DFT-LDA predicts that InB<sub>2</sub>P<sub>3</sub>(100) surface [Imm2, no. 44] (3.4 Å thin film) has an ionization potential (IP) of 5.6 eV.
GGA-PBE predicts that Hf<sub>3</sub>CN<sub>2</sub>(10-10) surface [P-3m1, no. 164] (11.2 Å thin film) has a surface energy γ of 2.7 J/m².
SevenNet-l3i5 (machine-learned potential) predicts that Mo<sub>2</sub>CoNi(110) surface [Pmmm, no. 47] (4.3 Å thin film) has a surface energy γ of 1.7 J/m².
GGA-PBE predicts that In2PSb [R3m] has an electronic density of states near the Fermi level (within about 0.4 eV) of 0.058 states/eV per atom.
GGA-PBEsol gives neutral F in an interstitial position in wurtzite cadmium(II) selenide [P6<sub>3</sub>mc, no. 186] (periodic cell with 36 atoms) a largest displacement of a host atom of 0.288 Å.
GGA-PBEsol gives FeCoNi [Imm2, no. 44] a volume per atom of 11 A^3/atom.
MACE-MPA-0 (machine-learned potential) gives BaSr<sub>2</sub>PbO [P4/mmm, no. 123] a volume per atom of 30 A^3/atom.
GGA-PBE gives Os<sub>2</sub>Ru<sub>2</sub>GeSn<sub>3</sub> [P1, no. 1] a formation energy referenced to the R3 phases of Ru<sub>4</sub>GeSn<sub>3</sub> and Os<sub>4</sub>GeSn<sub>3</sub> of -6.534 meV atom⁻¹.
GGA-PBE gives ZrTiSi<sub>2</sub>(100) surface [Pmn2<sub>1</sub>, no. 31] (3.7 Å thin film) an electronic density of states near the Fermi level (within about 0.2 eV) of 0.730 states/eV per atom.
r2SCAN meta-GGA gives YScTa<sub>2</sub>O<sub>8</sub> [P1, no. 1] a calculated band gap E<sub>g</sub> of 3.8 eV.
GGA-PBEsol predicts that C54 titanium disilicide(100) surface (7.2 Å thin film) has an electronic density of states near the Fermi level (within about 0.2 eV) of 0.635 states/eV per atom.
HSE06 hybrid DFT gives SnSSe [P3m1, no. 156] a calculated maximum gap around the Fermi energy of 1.261 eV and a calculated electronic gap between occupied and empty levels of 1.261 eV. In experiments on SnSSe (alloy, P-3m1), the band gap is 1.59 eV (nanostructure, diffuse reflectance).
DFT-LDA gives the (110) surface of zinc-blende InSb [F-43m] (9.2 Å film) an ionization potential (IP) of 4.7 eV. Experimentally, it has an ionisation energy of 4.77 eV (single crystal, (110) face, 300 K, p-type, 5e14 cm-3, photoelectric emission).
MACE-MPA-0 (machine-learned potential) gives HfSn<sub>2</sub>GeO<sub>8</sub> [P2/m, no. 10] an isotropic shear modulus μ (Hill approximation) of 95.57 GPa, a VRH Young's modulus of 245.0 GPa, a highest phonon frequency at q = 0 for the cell used in the calculation of 734.6 cm⁻¹ and a formation energy referenced to the P2/m phases of HfSn<sub>3</sub>O<sub>8</sub> and HfGe<sub>3</sub>O<sub>8</sub> of 19.76 meV atom⁻¹.
Stillinger-Weber (force field) predicts that HgZnSeTe [P3m1, no. 156] has an isotropic shear modulus μ (Hill approximation) of 19.09 GPa, a VRH Young's modulus of 51.38 GPa, an elastic stiffness coefficient c<sub>11</sub> of 75.98 GPa, an elastic stiffness coefficient c<sub>12</sub> of 42.72 GPa, an elastic stiffness coefficient c<sub>13</sub> of 42.48 GPa and an elastic stiffness coefficient c<sub>33</sub> of 94.37 GPa.
GGA-PBEsol predicts that CoNiSi<sub>4</sub> [Pmmn, no. 59] has an electronic density of states near the Fermi level (within about 0.4 eV) of 0.188 states/eV per atom.